Calculations on Ti2Mo2C3 (R3m) (+2% biaxial strain in the (0001) plane) with r²SCAN yield a volume of 12 Å³ per atom.
Calculations on Bi3 Sb1 Te6 (R3m, #160) with PET-MAD-S 1.6+D3(BJ) (machine-learned potential) yield a volume of 34 Å³ per atom.
With PBEsol, we obtain for In (Pm-3m, #221) a volume of 27 Å³ per atom. Experiment gives In (I4/mmm) a volume of 26.14 Å³/atom (diffraction).
Calculations on Pb4 S3 Se1 (R-3m, #166) with PET-MAD-S 1.6 (machine-learned potential) yield a volume of 27 Å³ per atom.
Calculations on Al1 N4 Sc2 Y1 (I-4m2, #119) (-0.75% uniaxial strain along [100]) with SevenNet-0+D3(BJ) (machine-learned potential) yield a volume of 12 Å³ per atom.
Calculations on As1 In2 P1 (Pm, #6) with PBEsol yield a volume of 27 Å³ per atom.
Calculations on Ca1 O12 Pb1 Sb4 (P-31m, #162) with PBEsol yield a volume of 14 Å³ per atom.
Calculations on Ba1 Co1 Ni1 O5 Sr1 (Pmmm, #47) (-3% biaxial strain in the (100) plane) with SevenNet-l3i5 (machine-learned potential) yield a volume of 13 Å³ per atom.
With PBEsol, we obtain for Ge2 W1 (I4/mmm, #139) (-1.5% uniaxial strain along [001]) a volume of 15 Å³ per atom.
With PBE+D3(BJ), we obtain for chlorargyrite (AgCl) (-1.5% biaxial strain in the (110) plane) a volume of 21 Å³ per atom. When unstrained AgCl (Fm-3m) is measured, the volume is 21.33 Å³/atom (diffraction).
With WC, we obtain for Hf3 N6 Nb2 Si1 (P-3m1, #164) a volume of 11 Å³ per atom.
With r2SCAN+D3(BJ), we obtain for B2NP (P3m1) (at 3 GPa) a volume of 10 Å³ per atom.